First-principles data

1. NbWS2Se2, ultrathin sheet: GFN1-xTB (tight binding) near-Fermi-level density of states (DOS, window half-width ≈ 0.2 eV) 0.702 states/eV per atom
2. LiBi in P4/mmm: DFT (LDA) near-Fermi-level density of states (DOS, window half-width ≈ 0.2 eV) 0.311 states/eV per atom, average electron speed at the Fermi level 13.95 10⁵ m/s
3. monoclinic WZr3Si4 in Pm, in the WTi3Si4 lattice: DFT-PBE near-Fermi-level density of states (DOS, window half-width ≈ 0.2 eV) 0.464 states/eV per atom
4. bcc Mo, at 6 GPa: LAK near-Fermi-level density of states (DOS, window half-width ≈ 0.2 eV) 0.531 states/eV per atom, average electron speed at the Fermi level 8.281 10⁵ m/s, intraband plasma frequency ωp (isotropic average) 8.315 eV, ⟨ρλ⟩ (orientational average) 6.668 10⁻¹⁶ Ω m² [experiment: Mo (Im-3m): product of resistivity and mean free path 7.7 10⁻¹⁶ Ω m² (film, 295 K, by Fuchs' model, Fuchs-Sondheimer fit of resistivity against thickness); Mo (Im-3m) at ambient pressure: plasma energy 7.46 eV (Drude fit by eye to infrared optical constants)]
5. hexagonal Mn3Ir in P6_3/mmc: DFT (LDA) near-Fermi-level density of states (DOS, window half-width ≈ 0.2 eV) 1.060 states/eV per atom
6. rhombohedral Hf4VN5 in R-3m, in the Ti4VN5 lattice: TPSS near-Fermi-level density of states (DOS, window half-width ≈ 0.2 eV) 0.322 states/eV per atom
7. orthorhombic AuInH4 in Cmmm, at 4.5 GPa: PBE+D3(BJ) (remark: doubtful: the k-mesh, or the interpolation on it, may be too coarse) near-Fermi-level density of states (DOS, window half-width ≈ 0.2 eV) 0.123 states/eV per atom
8. orthorhombic Sn4PbSi3 in Pmm2, in the Sn4GeSi3 lattice: DFT (LDA) near-Fermi-level density of states (DOS, window half-width ≈ 0.2 eV) 0.124 states/eV per atom
9. Nb2S5 in P2/m, at 7.5 GPa: DFT-r2SCAN near-Fermi-level density of states (DOS, window half-width ≈ 0.2 eV) 0.394 states/eV per atom
10. tetragonal Ba2RuSnO6 in P4/mmm, +1% strain applied along the [100] axis: DFT-PBE near-Fermi-level density of states (DOS, window half-width ≈ 0.2 eV) 0.315 states/eV per atom, spin polarization near the Fermi level -59.01 %, maximum atom-resolved spin moment 1.496 μB, strain energy Es 0.900 meV/atom, uniaxial stress (+ tensile, − compressive) 2.120 GPa
11. hexagonal VMoS4 in P-6m2: BLYP near-Fermi-level density of states (DOS, window half-width ≈ 0.2 eV) 0.318 states/eV per atom, spin polarization near the Fermi level -37.75 %, maximum atom-resolved spin moment 0.712 μB
12. hexagonal Ga2NP in P-6m2: DFT-r2SCAN near-Fermi-level density of states (DOS, window half-width ≈ 0.2 eV) 0.039 states/eV per atom
13. orthorhombic Fe2MnPt3Ni2 in Pmmm: DFT-PBEsol (remark: not the ground state) near-Fermi-level density of states (DOS, window half-width ≈ 0.2 eV) 0.853 states/eV per atom, spin polarization near the Fermi level -31.65 %, maximum atom-resolved spin moment 3.122 μB
14. HfSi4C3Ge2 in I-4m2, -1% uniaxial strain along [001]: TPSS near-Fermi-level density of states (DOS, window half-width ≈ 0.2 eV) 0.275 states/eV per atom
15. orthorhombic In2CuP in Cmcm: DFT-PBEsol (remark: doubtful) near-Fermi-level density of states (DOS, window half-width ≈ 0.2 eV) 0.294 states/eV per atom
16. orthorhombic FeNbO2Se2 in Cmmm, in the AlNbO2Se2 lattice: DFT-PBEsol (remark: doubtful) near-Fermi-level density of states (DOS, window half-width ≈ 0.2 eV) 0.559 states/eV per atom
17. tetragonal BaAl4 in I4/mmm, at 2 GPa: DFT-PBEsol near-Fermi-level density of states (DOS, window half-width ≈ 0.2 eV) 0.263 states/eV per atom
18. tetragonal ReRh in P4/mmm, +2% axial strain along [110] at fixed cross-section: DFT-PBE near-Fermi-level density of states (DOS, window half-width ≈ 0.2 eV) 1.002 states/eV per atom, average electron speed at the Fermi level 4.806 10⁵ m/s, strain energy Es 8.761 meV/atom, uniaxial stress (+ tensile, − compressive) 9.504 GPa
19. Hf3WCN3 in P4mm: DFT-r2SCAN (remark: doubtful) near-Fermi-level density of states (DOS, window half-width ≈ 0.2 eV) 0.370 states/eV per atom
20. TaAl in Cmmm: DFT-PBEsol near-Fermi-level density of states (DOS, window half-width ≈ 0.2 eV) 0.362 states/eV per atom
21. ZrSnTe4, sheet, +1% biaxial strain in its plane: revPBE (remark: doubtful) near-Fermi-level density of states (DOS, window half-width ≈ 0.2 eV) 0.347 states/eV per atom
22. hexagonal ordered Si0.5Ge0.5 in P6_3/mmc: optB88-vdW near-Fermi-level density of states (DOS, window half-width ≈ 0.2 eV) 0.367 states/eV per atom, average electron speed at the Fermi level 11.15 10⁵ m/s
23. tetragonal Mg4CuSe5 in I4/mmm: PW91 near-Fermi-level density of states (DOS, window half-width ≈ 0.2 eV) 0.318 states/eV per atom
24. orthorhombic Hf4W3 in Imm2, in the Hf4Nb3 lattice: DFT-PBE near-Fermi-level density of states (DOS, window half-width ≈ 0.2 eV) 1.179 states/eV per atom
25. LiAlPCl in R3m, on the lattice of LiAlPBr: DFT-PBEsol near-Fermi-level density of states (DOS, window half-width ≈ 0.2 eV) 0.477 states/eV per atom, average electron speed at the Fermi level 2.084 10⁵ m/s
26. trigonal PbAl2SnO6 in P-3m1: DFT (LDA) near-Fermi-level density of states (DOS, window half-width ≈ 0.2 eV) 0.106 states/eV per atom
27. cubic Cr6CdGe in Pm-3, +1.6% (001) biaxial strain, out-of-plane dimension fixed: DFT-PBEsol near-Fermi-level density of states (DOS, window half-width ≈ 0.2 eV) 0.713 states/eV per atom, strain energy Es 8.943 meV/atom, average in-plane stress (tensile positive) 7.212 GPa
28. tetragonal PbTi2ZrS6 in P4/mmm: DFT-r2SCAN (remark: doubtful) near-Fermi-level density of states (DOS, window half-width ≈ 0.2 eV) 0.478 states/eV per atom
29. tetragonal WTeO6 in P4/mmm: DFT-PBEsol (remark: doubtful) near-Fermi-level density of states (DOS, window half-width ≈ 0.2 eV) 0.087 states/eV per atom
30. NbAl in I41/amd: DFT-PBE near-Fermi-level density of states (DOS, window half-width ≈ 0.2 eV) 0.571 states/eV per atom, average electron speed at the Fermi level 4.289 10⁵ m/s, intraband plasma frequency ωp (isotropic average) 4.197 eV, free-carrier plasma energy in the ab plane 3.567 eV, Drude plasma energy ħω_p along the c axis 5.233 eV, ⟨ρλ⟩ (orientational average) 13.30 10⁻¹⁶ Ω m²
31. B2 TaMo, +3.6% shear, axes [001] and [110]: LDA (VWN) near-Fermi-level density of states (DOS, window half-width ≈ 0.2 eV) 0.579 states/eV per atom, average electron speed at the Fermi level 8.116 10⁵ m/s
32. monoclinic Fe2CoNiB4 in Pm, under biaxial strain of +2% in the (001) plane: DFT-PBE near-Fermi-level density of states (DOS, window half-width ≈ 0.2 eV) 0.515 states/eV per atom, spin polarization near the Fermi level -62.68 %, maximum atom-resolved spin moment 0.721 μB, strain energy Es 7.581 meV/atom, average in-plane stress (tensile positive) 7.395 GPa